Calculated properties

formula  space group  case  functional  cell volume per atom [Å³ per atom]  measured
calcite-type MgCO3  -  -  DFT-PBE  9.6  volume = 9.31 Å³/atom (297 K, diffraction)
MgSnN2  P3m1, #156  under 12 GPa pressure  MACE-MPA-0 (machine-learned potential)  13.3  -
wurtzite Si0.5Ge0.5  -  -  DFT (LDA)  20.8  -
In2GaAlO6  Cm  +1.2% uniaxial strain along [100]  MACE-MPA-0 (machine-learned potential)  12.1  -